Simulation summary

Mg₄LaGa₃ (space group P4/mmm), neutral Ga on the Mg site, 32-atom cell, from the pure elements
functional: OFR2
remark: doubtful: it includes the strain energy of another functional's geometry
defect formation enthalpy ΔH_f: 0.02 eV

In₂AsSb (space group P1), neutral vacancy on the Sb sublattice (site 1 of 2), 32-atom cell
functional: DFT-HSE06
calculated largest energy gap near the Fermi level: 0.226 eV
calculated energy gap between occupied and unoccupied states: 0.046 eV
net magnetic moment of the simulation cell (spin only): 1 Bohr magnetons
largest atomic spin magnetic moment: 0.164 Bohr magnetons
experiment: InAs0.50Sb0.50 (alloy, zinc blende, F-43m): band gap 0.11 eV (film, 5 K, magneto-infrared transmission)

Sn₂Ge₂TeSe₃ (space group Cm)
functional: DFT-HSE06
mean atomic volume: 26.5 A^3/atom

corundum-type V₂O₃
functional: DFT-r2SCAN
ΔH_f: -2.68 eV per atom
experiment: formation enthalpy -1218.8 kJ/mol (hexagonal, 298 K)

(100) Tl₃ClBr₂ surface (space group Immm), 11.5 Å film
functional: DFT-HSE06
avg. NN distance r_NN: 3.184 Å
distance between the top and bottom atomic planes of the slab: 9.274 Å
minimum interatomic distance: 3.056 Å

ZrNbCN (space group P3m1)
functional: DFT-HSE06
DOS within ~0.4 eV of E_F: 0.193 states/eV per atom

ZrScAl₆ (space group Fm-3m)
functional: DFT-r2SCAN
ΔH_f: -0.50 eV per atom

PbCdSn₂Se₄ (space group Pm), Ga dopant on a Sn site (site 2 of 2), 1 in 8
functional: DFT-HSE06
calculated energy gap between occupied and unoccupied states: 0.000 eV

UO₂Cl, sheet
functional: DFT-HSE06
ionisation energy: 7.56 eV

BeZn₃Se₄ (space group P-43m), Sb dopant on a Zn site, 1 in 12
functional: WC
net magnetic moment of the simulation cell (spin only): 1.001 Bohr magnetons
largest atomic spin magnetic moment: 0.231 Bohr magnetons

(11-20) NiAs-type CoSb surface, 3.8 Å film
functional: DFT-HSE06
calculated bandgap energy: 0.00 eV

PtSSe (space group R-3m), sheet, 1 layer
functional: optB88-vdW
remark: doubtful
electron affinity χ: 4.15 eV

In₆P₅As (space group C2), neutral As on the P site (site 3 of 3), 36-atom cell
functional: DFT-HSE06
calculated largest energy gap near the Fermi level: 1.149 eV
calculated energy gap between occupied and unoccupied states: 1.149 eV

(101) Hf₂Ti₄In₂C surface (space group I4/mmm), 19.6 Å film
functional: r²SCAN+SOC
remark: doubtful: it includes the strain energy of another functional's geometry
E_surf: 1.72 J/m^2

SnGeSe₃ (space group P-31m)
functional: DFT-HSE06
DOS within ~0.2 eV of E_F: 0.319 states/eV per atom

(110) Zr₄TiZn surface (space group P4/mmm), 6.5 Å film
functional: DFT (LDA)
DOS within ~0.2 eV of E_F: 1.383 states/eV per atom

Ni2CuAl4 (space group R3m), neutral Cu-on-Ni antisite (next to 3 Al, 3 Cu and 6 Ni), 28-atom cell, from the pure elements
functional: DFT-PBEsol
defect formation enthalpy ΔH_f: 0.18 eV

α-Ta₂C
functional: MACE-MPA-0 (machine-learned potential)
stiffness matrix element C44: 105.1 GPa
ν_VRH: 0.308
v_L (polycrystal): 5.597 km s⁻¹
polycrystalline shear wave velocity: 2.948 km s⁻¹
Debye temperature (elastic): 408.9 K

TiAu4 (space group I4/m), Hf substituting for Au, 25% Hf
functional: DFT-PBEsol
DOS within ~0.4 eV of E_F: 0.757 states/eV per atom

Mg₂Ir₅AlB₂ (space group P4/mbm), neutral vacancy on the Ir sublattice (14-fold site), 40-atom cell
functional: DFT-HSE06
DOS within ~0.4 eV of E_F: 0.191 states/eV per atom

MgCd3Se3Te (space group P3m1)
functional: DFT-HSE06
average electron effective mass: 0.14 m_0

SrCu (space group Pnma)
functional: r²SCAN+D3(BJ)
DOS within ~0.4 eV of E_F: 0.532 states/eV per atom

In5N3P2 (space group R3m)
functional: r²SCAN+D3(BJ)-ATM
mean atomic volume: 19.1 A^3/atom

Pb₂SnSTe₂ (space group P-3m1), P dopant on a S site, 1 in 4
functional: DFT-HSE06
remark: doubtful: it includes the strain energy of another functional's geometry
substitution energy E_sub: 1.61 eV

(111) Mg₆Ga₂N surface (space group Fm-3m), 9.9 Å film
functional: DFT-HSE06
work function: 3.74 eV

(010) NiPS surface (space group P2₁/c), 5.5 Å film
functional: DFT-PBEsol
calculated bandgap energy: 0.00 eV

Ta2MnRu (space group P4/mmm), (110) surface, 8.7 Å film
functional: optPBE-vdW
calculated bandgap energy: 0.00 eV

MgY₃O (space group R-3m), Ca dopant on a Mg site, 1 in 7
functional: r²SCAN+SOC
DOS within ~0.4 eV of E_F: 0.732 states/eV per atom

YCoAl2 (space group Cmcm), (001) surface, 3.5 Å film
functional: SOGGA
work function: 3.61 eV

(010) Hg₃Se₂Te surface (space group Cc), 6.7 Å film
functional: DFT-HSE06
calculated smallest direct gap: 1.433 eV

Ta₂Pt₉Al (space group P4/mmm), Nb dopant on a Ta site, 1 in 4
functional: OFR2
remark: doubtful: it includes the strain energy of another functional's geometry
substitution energy E_sub: 0.15 eV

Cu₄Sn₃Bi (space group Pmm2)
functional: DFT-r2SCAN
DOS within ~0.4 eV of E_F: 0.346 states/eV per atom